DFT results

- cubic La4Rh7Bi6 (space group Im-3m): DFT (r2SCAN) compression modulus 104 GPa
- hexagonal V3AsTe3 (space group P6_3/m): DFT (r2SCAN) compression modulus 43 GPa
- triclinic C11H12FIN4O3 (space group P1): r2SCAN+rVV10 compression modulus 15 GPa
- tetragonal FePd3 (space group I4/mmm): DFT (r2SCAN) compression modulus 184 GPa; vs measured: FePd3 (atomically ordered cubic (Cu3Au type), Pm-3m): bulk modulus 183 GPa (high-pressure powder neutron diffraction)